Computed values

Formula	Symmetry	System	Functional	Result	observed
Ti8In2C3N3	P-3m1	W substituting for Ti (next to 6 C), 3.12% W	r2SCAN meta-GGA	density of states within about 0.4 eV of the Fermi level 0.351 states/eV per atom	-
Mg5Pt3	P-1	-	r2SCAN meta-GGA	density of states within about 0.4 eV of the Fermi level 0.334 states/eV per atom	-
AmI2 (americium(II) iodide)	P21/c	(001) surface, 7.6 Å thick film	r2SCAN meta-GGA	electron affinity 3.82 eV	-
Rb2Li2ThO4	C2/m	-	r2SCAN meta-GGA	lattice constant a 12.78 Å; lattice constant b 3.624 Å; lattice constant c 6.735 Å; β of the conventional cell 111.5 °	-
pyrite-type GeN2	Pa-3	Na substituting for Ge, 1 in 8	DFT-LDA	calculated widest gap near the Fermi level 1.785 eV; calculated gap between filled and empty levels 0.000 eV	-
AgCuAl2S4	I-42m	Ga substituting for Al, 1 in 8	PBE0-1/3	calculated widest gap near the Fermi level 3.833 eV; calculated gap between filled and empty levels 3.833 eV	-
Y2InSn2	P4/mbm	-	r2SCAN+D3(BJ)-ATM	volume 26.6 Å³ per atom	-
Ir3Rh5	Pmm2	Vac_Ir⁰ (site 1 of 2), supercell size: 32 atoms, chemical potential limit: Rh-rich	PET-OMat-S (machine-learned potential)	defect formation energy 1.80 eV	-
Cs2CrF6	Fm-3m	(110) surface, 12.6 Å film	r2SCAN meta-GGA	distance between the film's outermost nuclei 11.88 Å	-
alpha-silver gallium oxide	-	Pb_Ag, 1 of 7 replaced	DFT-LDA	calculated widest gap near the Fermi level 1.222 eV; calculated gap between filled and empty levels 0.000 eV	undoped AgGaO2 (3-layer polytype, R-3m): band gap = 2.5 eV (powder, diffuse reflectance)
GaN	P42/mnm	Mn substituting for Ga, 1 in 16	r2SCAN meta-GGA	net spin moment of the cell 4 μB; largest spin moment on one atom 3.361 μB	-
GeSi3C3Sn(010) surface	Amm2	13.8 Å thick film	r2SCAN meta-GGA	mean distance to the nearest neighbour 1.974 Å; distance between the film's outermost nuclei 13.25 Å; shortest distance between two atoms 1.836 Å	-
TiAu4	I4/m	-	GGA-PBEsol	density of states within about 0.2 eV of the Fermi level 0.692 states/eV per atom	-
La4HfAs5	I4	(100) surface, 9.4 Å film	optB88-vdW	work function 3.02 eV	-
ScIn2AlN4	R-3m	-	RS-DDH	calculated widest gap near the Fermi level 2.700 eV; calculated gap between filled and empty levels 2.700 eV	-
CdCN2	R-3m	Mo substituting for Cd, 1 in 8	PET-OMat-S (machine-learned potential)	substitution energy 0.89 eV	-
ScFe6Ga6	C2/m	-	r2SCAN meta-GGA	lattice constant a 9.803 Å; lattice constant b 8.562 Å; lattice constant c 4.972 Å	-
CoNi2Zn	I4/mmm	-	PBEsol+DMFT	largest lasting moment of a d shell in the paramagnet 1.314 μB; largest instantaneous moment of a d shell 1.708 μB; mass enhancement of the quasiparticles 4.171	-
Pb2As3O6Br	P21/m	Cl_Br, 1 of 4 replaced	HSE06 hybrid DFT	calculated widest gap near the Fermi level 4.477 eV; calculated gap between filled and empty levels 4.477 eV	-
Ti3Ga2N	P4132	-	GGA-PBEsol	bulk modulus 172 GPa	-
ordered HfSe1.25Te0.75	Pm	2D form, 2-layer	r2SCAN+rVV10	calculated smallest direct gap 0.287 eV	-
CuAu3Li16	I4/m	-	r2SCAN meta-GGA	density 3.979 g/cm³; mean distance to the nearest neighbour 2.711 Å; lattice constant a 8.781 Å; lattice constant c 8.285 Å; mean distance from Au to its 12 nearest neighbours 2.795 Å; mean distance from Cu to its 12 nearest neighbours 2.805 Å	-
Ti2Pd2GaBi(110) surface	I-42d	4.3 Å thick film	r2SCAN meta-GGA	mean distance to the nearest neighbour 2.571 Å; distance between the film's outermost nuclei 3.499 Å; shortest distance between two atoms 2.478 Å	-
V2W(10-10) surface	P63/mmc	4.2 Å thick film	HSE12	work function 4.39 eV	-
HfFe5B2	Immm	-	GGA-PBEsol	density of states within about 0.4 eV of the Fermi level 0.699 states/eV per atom; spin polarisation near the Fermi level -22.37 %; largest spin moment on one atom 1.865 μB	-
ScPtNiGa(10-10) surface	P63mc	7.2 Å thick film	r2SCAN meta-GGA	mean distance to the nearest neighbour 2.492 Å; distance between the film's outermost nuclei 5.800 Å; shortest distance between two atoms 2.371 Å	-
FePt2Ni2(11-20) surface	R3m	9.3 Å thick film	optB88-vdW	work function 4.55 eV	-
HT-TiPtGe	Pnma	(010) surface, 7.7 Å film	DFT-LDA	work function 4.79 eV	-
Ag4In5(100) surface	C2/m	10.0 Å thick film	HSE06 hybrid DFT	calculated band gap 0.00 eV	-
Ti2ZnAl3	P63/mmc	-	GGA-PBEsol	volume 15.3 Å³ per atom	-
ordered TiTa2.5Nb0.5	I4/mmm	-	GGA-PBEsol	density of states within about 0.4 eV of the Fermi level 1.477 states/eV per atom	-
AgCu2PS4	Pmn21	Co_Ag, 1 of 4 replaced	r2SCAN meta-GGA	net spin moment of the cell 2 μB; largest spin moment on one atom 1.801 μB	-